Calculated properties

indium gallium aluminum arsenide InGaAlAs3 in P3m1 | GFN1-xTB (tight binding) (remark: without LO-TO splitting) | top optical phonon 326 cm⁻¹
sodium lithium niobium oxide NaLiNb2O6 in R3, under +4.5% shear between [0001] and [11-20] | DFT (PBE) | mean distance to the nearest neighbour 1.963 Å | shortest distance from Nb to its first shell of neighbours 1.884 Å | longest distance from Nb to its first shell of neighbours 2.149 Å
FeCoPt intermetallic in C2/m, ε_biax = +3% in the (100) plane | DFT-LDA | density of states within about 0.2 eV of the Fermi level 1.075 states/eV per atom | spin polarisation near the Fermi level -57.68 % | largest spin moment on one atom 2.707 μB | energy relative to the unstrained cell 26.34 meV/atom | mean in-plane stress, positive in tension 11.41 GPa
Ni2RuCuAl2 intermetallic in P-4m2 | DFT (PBEsol) | density 6.318 g/cm³ | mean distance to the nearest neighbour 2.393 Å | lattice constant a 4.117 Å | lattice constant c 5.211 Å | mean distance from the Ru site to its 10 nearest neighbours 2.478 Å
B2 NbRu in Pm-3m | DFT (PBE) (remark: doubtful: it includes the strain energy of another functional's geometry) | energy of formation -0.16 eV per atom
zirconium titanium vanadium carbide Zr2TiVC4 in Pmmm | revPBE (remark: doubtful: it includes the strain energy of another functional's geometry) | energy of formation -0.69 eV per atom
CdSnO3 in R32, +1.5% biaxial strain in the (11-20) plane | DFT (PBE) | volume 13.5 Å³ per atom
RhCoAl2 in P4/mmm | DFT (PBE) | volume 12.6 Å³ per atom
zircon-type LuPO4 in I41/amd | PBE0@PBE | calculated smallest direct gap 8.787 eV [measured: optical gap 8.6 eV (host exciton creation energy)]
hexagonal GaP | HSE06@PBE | calculated band gap 2.16 eV [measured: GaP (wurtzite, P63mc): band gap 2.13 eV (nanostructure, 4 K)]
Fe7Nb6 μ phase, +2% (0001) biaxial strain, out-of-plane dimension fixed | DFT (PBE) | net moment 0.70 μB per atom
Ge3SiO8 in C2/m, +1.5% shear strain between [100] and [010] | DFT (PBEsol) | hole mass (harmonic mean over directions) 1.276 m_e | energy relative to the unstrained cell 1.010 meV/atom | shear stress 2.415 GPa
palladium nickel tin silicide Pd2Ni2SnSi3 in Pm | DFT (PBE) | volume 15.0 Å³ per atom
Cd3HgSe3Te in P3m1 | Stillinger-Weber (force field) | lowest optical phonon at the zone centre (negative if imaginary) 36.62 cm⁻¹
CuAu-I AlAs2Ga, +2% (001) biaxial strain, out-of-plane dimension fixed | DFT (PBE) (remark: doubtful) | static permittivity 16.2
Li3PO4 in Pmn21, on the lattice of Li3VO4 | r2SCAN meta-GGA | lowest optical phonon at the zone centre (negative if imaginary) 154.5 cm⁻¹ | mean electronic relative permittivity 2.387 | long-wavelength refractive index (mean over directions) 1.545 [measured: unstrained Li3PO4 (Pmn21): refractive index 1.55 (at 589 nm, least principal value, optical mineralogy)]
yttrium scandium gallium nitride Y2ScGaN4 in R-3m, cell parameters taken from Y2ScInN4 | DFT-LDA | mean distance to the nearest neighbour 2.306 Å | mean distance from the Ga site to its 6 nearest neighbours 2.255 Å
L11 CuNi in R-3m | DFT (PBEsol) | lattice constant a 2.477 Å | lattice constant c 12.23 Å | density 9.368 g/cm³ | mean distance to the nearest neighbour 2.477 Å
zinc tin oxide ZnSnO3 in P2/c, ε_biax = -2% in the (001) plane | MACE-MPA-0+D3(BJ) (machine-learned potential) (remark: without LO-TO splitting) | top optical phonon 644 cm⁻¹
cuprostibite (Cu2Sb), -1.5% strain applied along the [110] axis | r2SCAN+SOC | calculated band gap 0.00 eV [measured: unstrained Cu2Sb (P4/nmm): band gap 0 eV (a metal, no gap)]
alpha-Sn in Fd-3m | PW91 | density of states within about 0.2 eV of the Fermi level 0.064 states/eV per atom
Ta2VMoP4 in Pm | DFT (PBE) | volume 15.2 Å³ per atom
rock-salt CdS in Fm-3m | r2SCAN meta-GGA | volume 20.4 Å³ per atom [measured: CdS (F-43m): volume 24.81 Å³/atom (diffraction)]
SSe7W4 in Cm | GFN1-xTB (tight binding) | volume 18.6 Å³ per atom